Calculations on ReW3S4Se4 (Imm2) with r²SCAN+D3(BJ) yield a V/N of 19.3 Å^3/atom.
With GGA-PBEsol, we obtain for ScPb2TaO6 (P4/mmm) a formation energy of -2.41 eV/atom.
With MACE-MPA-0 (machine-learned potential), we obtain for LaCo2Zn2 (I4/mmm) a V/N of 17.4 Å^3/atom.
With rVV10, we obtain for C34H44 (P-1) (remark: doubtful: the cell isn't fully relaxed) a V/N of 8.1 Å^3/atom. In experiments on it, the volume is 8.63 Å³/atom (223 K, diffraction).
Calculations on ZnY2SnN4 (I-42m) with GGA-PBEsol (remark: without LO-TO splitting) yield an ω_max(Γ) of 603 1/cm.
Calculations on Cs2GeClBr3 (Immm) ((001) plane strained biaxially by -1%) with SCAN yield a directional harmonic mean hole mass ⟨1/m_h*⟩⁻¹ of 0.188 m0.
Calculations on SrMnSn3 (Pm-3m) with r2SCAN meta-GGA (remark: not the ground state) yield a formation energy of -0.12 eV/atom.
Calculations on Fe7Ni9 (I4/mmm) with PBEsol+DMFT (remark: not the ground state) yield a maximum long-time d-shell magnetic moment in the paramagnetic phase of 2.375 μB and a highest instantaneous on-site magnetic moment of the d electrons of 2.652 μB.
With GGA-PBEsol, we obtain for La2W (I4/mmm) a c13 of 21.01 GPa, a c33 of 31.14 GPa, a c44 of 6.23 GPa, a Poisson's ratio (Voigt–Reuss–Hill average) of 0.394, a longitudinal wave velocity of the polycrystalline aggregate of 2.156 km s⁻¹ and a transverse wave speed c_T in a polycrystalline solid of 0.903 km s⁻¹.
With DFT-LDA, we obtain for Sc4PSeS2 (P2/m) a near-Fermi-level density of states (DOS, window half-width ≈ 0.2 eV) of 0.450 states/eV per atom.
With rSCAN, we obtain for HfPd2 (I4/mmm) a calculated energy gap of 0.00 eV.
With PET-OMAD-S (machine-learned potential), we obtain for Ga7P2As4Sb (R3m) a V/N of 22.7 Å^3/atom.
Calculations on C3H3P7S3 (P-1) with rVV10 yield a V/N of 17.7 Å^3/atom.
Calculations on CaPdO3 (P63mc) with GGA-PBEsol yield a V/N of 13.3 Å^3/atom.
With GGA-PBEsol, we obtain for CaLa2GeO6 (R-3) a frequency of the lowest Γ-point optical mode (negative values denote imaginary frequencies) of 92.15 1/cm, a mean high-frequency relative permittivity of 4.687, a long-wavelength index of refraction (isotropic average) of 2.165 and an optical birefringence (extraordinary minus ordinary) of -0.072.
With GGA-PBEsol, we obtain for Zn2Sb2O7 (C2/m) a CBM effective mass of 0.26 m0.